First-principles data

* O3-CoNaO$_2$, (11-20)-oriented surface, 10.1-Å-thick slab: r²SCAN+rVV10 EA 3.16 eV
* ZnCdV2O7 [C2]: DFT-PBEsol average volume per atom 12.9 A^3/atom
* GeSi [Pm]: DFT-r2SCAN (remark: doubtful: it includes the strain energy of another functional's geometry) formation energy 0.03 eV per atom
* rutile GeO$_2$ [P4$_2$/mnm]: DFT (LDA) average volume per atom 9.4 A^3/atom; vs measured: volume 9.21 Å³/atom (diffraction)
* HfO$_4$Ti [P2/c], (001)-oriented surface, 5.1-Å-thick slab: HSEsol computed direct band gap 4.579 eV
* N$_5$Ti$_4$Zr [I4/m], (001)-oriented surface, 6.4-Å-thick slab: DFT-r2SCAN (remark: doubtful) density of states within about 0.2 eV of the Fermi energy 0.450 states/eV per atom
* beta-HgS [F-43m], (110)-oriented surface, 22.9-Å-thick slab: DFT-PBEsol IP 5.47 eV; vs measured: HgS (phase not stated): ionisation energy 5.9 eV (photoelectric threshold)
* In$_2$Se$_4$Zn [Aem2]: PW91 electron band mass 0.11 m_e
* AgNi$_3$Zn$_4$ [Cmmm]: DFT (LDA) density of states within about 0.2 eV of the Fermi energy 0.386 states/eV per atom
* MnFe4B2Si [I4/mcm]: TPSS (remark: doubtful: it includes the strain energy of another functional's geometry) formation energy -0.40 eV per atom
* LiInO2 [I41/amd], (110) surface, 6.1 Å film: DFT-r2SCAN IP 5.70 eV
* Al$_3$Cs [F222], Sn substituting for Al (SnAl) (4-fold site), sublattice concentration 1/18: PET-OMat-S (machine-learned potential) substitutional energy -0.47 eV